Calculated properties

When monoclinic zinc tungstate (ε_[001] = +1%, uniaxial) is calculated with HSE06 hybrid DFT, the calculated smallest direct gap is 4.477 eV, the strain-induced change in total energy is 0.799 meV atom⁻¹ and the uniaxial tensile stress (negative in compression) is 2.112 GPa.

When CsNa$_2$Bi intermetallic in Pmmn, No. 59 (with the lattice vectors of RbNa$_2$Bi) is calculated with HSE12s, the calculated smallest direct gap is 0.660 eV.

We ran HSE06 hybrid DFT on β-molybdenum disilicide in P6$_2$22, No. 180 (ε_[0001] = -1.5%, uniaxial) and found that its calculated smallest direct gap is 1.057 eV, its strain-induced change in total energy is 3.832 meV atom⁻¹ and its uniaxial tensile stress (negative in compression) is -6.247 GPa.

We ran GW (G0W0@r2SCAN) on SrAg$_2$Te$_2$ (strontium silver telluride) in I4/mmm, No. 139 and found that its calculated smallest direct gap is 1.322 eV.

We ran TASK on KBi$_2$NbO$_6$ (potassium bismuth niobium oxide) in R3, No. 146 and found that its calculated smallest direct gap is 4.128 eV.

When calcium orthostannate (Ca$_2$SnO$_4$) in Pbam, No. 55 ((100) plane strained biaxially by +3%, remaining dimensions unchanged) is calculated with HSE06 hybrid DFT, the calculated smallest direct gap is 4.190 eV and the mean in-plane stress σ$_∥$ (positive = tensile) is 8.297 GPa. When unstrained Ca2SnO4 (Pbam) is measured, the band gap is 5.05 eV.

When AlB$_2$N$_3$ in Cmc2$_1$, No. 36 is calculated with HSEsol, the calculated smallest direct gap is 6.159 eV.

When C6N6O3 in P21 is calculated with HLE16, the calculated smallest direct gap is 2.977 eV.

We ran HSE06 hybrid DFT on YNaSSe in R3m, No. 160 (+3% shear, axes [0001] and [1-100]) and found that its calculated smallest direct gap is 3.823 eV, its median photon energy of the optical transitions is 7.004 eV, its strain-induced change in total energy is 1.624 meV atom⁻¹ and its τ is 0.733 GPa.

We ran SCAN on epsilon-InSe in P-6m2 (+3.6% uniaxial strain along [11-20], other dimensions held) and found that its calculated smallest direct gap is 0.458 eV. Experiment gives unstrained InSe (P-6m2) a band gap of 1.31 eV (4 K, near-band-edge photoluminescence peak).

When C$_5$H$_9$NO$_3$S in P1, No. 1 (at 3 GPa) is calculated with DD-r2SCANH, the calculated smallest direct gap is 7.369 eV.

When SrLaAgSe3 in C2/m (+1.5% biaxial strain in the (010) plane) is calculated with HSEsol, the calculated smallest direct gap is 1.661 eV.

When Hf$_2$ZrTiO$_8$ (hafnium zirconium titanium oxide) in C2/m, No. 12 ((001)-plane biaxial strain: +1.5%) is calculated with HSE06 hybrid DFT, the calculated smallest direct gap is 4.100 eV, the hole effective mass (harmonic mean over directions) is 2.029 m_0, the strain-induced change in total energy is 5.292 meV atom⁻¹ and the mean in-plane stress σ$_∥$ (positive = tensile) is 4.940 GPa.

When C$_4$H$_3$N$_3$ in Pc, No. 7 (at 1.5 GPa) is calculated with RS-DDH, the calculated smallest direct gap is 6.927 eV.

When O1-nickel dioxide in P-3m1, No. 164 (ε_[1-100] = +0.8%, uniaxial) is calculated with HSE06+D3, the calculated smallest direct gap is 2.791 eV, the strain-induced change in total energy is 0.750 meV atom⁻¹ and the uniaxial tensile stress (negative in compression) is 2.930 GPa.

When Al$_3$ScGa$_2$N$_4$P$_2$ in Cm, No. 8 ((001)-plane biaxial strain: +2%) is calculated with N12, the calculated smallest direct gap is 0.204 eV.